Simulation summary

Compound & Space group & System & Theory & Remark & Result & observed \\
\hline
AlO(OH) & #36 & - & r²SCAN+rVV10 & - & shear modulus G 77 GPa; modulus of elasticity in tension 189 GPa & AlO(OH) (Pmn21): shear modulus = 145.2 GPa (single crystal, Brillouin scattering) \\
Sc2Si2Te3S3 & P1 & - & hybrid DFT (HSE06) & - & calculated smallest valence-to-conduction band separation at the same k-point 1.82 eV; calculated band gap with SOC 1.53 eV & - \\
Ni7Ga16SeS32 & #12 & - & r²SCAN+rVV10 & - & magnetization M 0.0 μB per atom & - \\
BaSnAs2(100) slab & #140 & - & DFT (r2SCAN) & - & surface energy 0.5 J/m² & - \\
Pr3RhTe4 & #145 & - & hybrid DFT (HSE06) & 4f levels left out & calculated smallest valence-to-conduction band separation at the same k-point 1.29 eV; calculated band gap with SOC 1.17 eV & - \\
Ca3Mg8RuRh3(001) slab & #139 & - & DFT (r2SCAN) & - & surface energy 1.0 J/m² & - \\
Ba3SrAg8Si4S16 & P222 & - & DFT (r2SCAN) & - & r2SCAN high-frequency relative permittivity 5.76 & - \\
CoNiPt & #44 & - & DFT (r2SCAN) & - & largest site-resolved magnetic moment 2.12 μ_B; volume magnetization μ0M 0.97 T; magnitude of the spin polarization at the Fermi level 59 %; energy gain of the FM state over the most stable alternative spin configuration 97 meV per magnetic atom & - \\
SrCdO2 & #166 & - & DFT (r2SCAN) & - & heat of formation -2.1 eV atom⁻¹ & - \\
Ba2Nd2Hg2H & #82 & - & r²SCAN+rVV10 & - & average volume per atom 31 Å³/atom & - \\
YV3O9 & #15 & - & DFT (r2SCAN) & - & average volume per atom 18 Å³/atom & - \\
Sc2AlSi2 & #127 & - & DFT (PBEsol) & - & magnetization M 0.0 μB per atom & - \\
RbAg2Te2 & #11 & - & r²SCAN+rVV10 & - & magnetization M 0.0 μB per atom & - \\
Ag2HgGeSe3S & Cm & interstitial H & r²SCAN+rVV10, against HSE06's band edges & - & defect formation energy of interstitial hydrogen in the +1 charge state for EF at the top of the valence band 0.53 eV & - \\
ThSiSe & #129 & - & DFT (r2SCAN) & - & average volume per atom 24 Å³/atom & - \\
Ag3NbTe4 & #215 & - & r²SCAN+rVV10 & - & crystal density 6.04 g/cc; formation energy with respect to competing phases 5 meV/atom; cohesive energy 3.52 eV atom⁻¹ & - \\
Be2GeSiN4 & Pmn21 & - & DFT (r2SCAN) & - & magnetization M 0.0 μB per atom & - \\
CsRb2 & Fd-3m & - & DFT (r2SCAN) & - & crystal density 1.57 g/cc; formation energy with respect to competing phases 13 meV/atom; cohesive energy 0.72 eV atom⁻¹; total DOS at the Fermi energy 0.87 per eV per atom & - \\
Zr2ZnGa5 & #139 & - & DFT (r2SCAN) & - & heat of formation -0.5 eV atom⁻¹ & - \\
Ti6AlSnO & Pmn21 & (014) surface & DFT (r2SCAN) & - & surface energy 1.8 J/m² & - \\
Co2Se3 & #60 & - & optB88-vdW & - & average volume per atom 16 Å³/atom & - \\
Mg4Sc5In3S16 & P2 & - & an optimally tuned hybrid (PBE-based, with a spin-orbit correction) & - & calculated lowest direct band gap minus fundamental band gap from the optimally tuned hybrid 0.00 eV & - \\
EuW18S35 & #156 & - & r²SCAN+rVV10 & - & largest site-resolved magnetic moment 6.87 μ_B; volume magnetization μ0M 0.00 T & - \\
SmPt4B & P6/mmm & (10-11) surface & DFT (r2SCAN) & - & work function φ 4.4 eV & - \\
CaMgHf2N4 & #13 & - & DFT (r2SCAN) & - & shear modulus G 144 GPa; modulus of elasticity in tension 346 GPa & - \\
Ba3Sc2Te2O12(211) slab & #115 & - & DFT (r2SCAN) & - & surface energy 1.3 J/m² & - \\
Sc2WC2 & #15 & - & DFT (r2SCAN) & - & crystal density 7.07 g/cc; formation energy with respect to competing phases -37 meV/atom; cohesive energy 6.82 eV atom⁻¹; total DOS at the Fermi energy 0.39 per eV per atom & - \\
ScTiN(211) slab & #216 & - & DFT (r2SCAN) & - & surface energy 2.0 J/m² & - \\
CoNi2Pt7 & P2/m & - & DFT (r2SCAN) & - & heat of formation -0.1 eV atom⁻¹ & - \\
Li3N & P6/mmm & - & DFT (r2SCAN) & - & calculated energy gap 1.5 eV & band gap = 2.2 eV (300 K) \\
ScHf3C4 & Pm-3m & dilute Cu solute & DFT (r2SCAN) & - & dissolution energy of copper 1.73 eV; enthalpy of dissolution per Cu atom at saturation 1.75 eV; relaxation volume of the Cu solute 10.4 Å³; change in heat of solution ΔH_sol on going from the elemental reference to saturation 0.02 eV & - \\
Ta3W5Pt & #129 & - & DFT (r2SCAN) & - & shear modulus G 122 GPa; modulus of elasticity in tension 318 GPa & - \\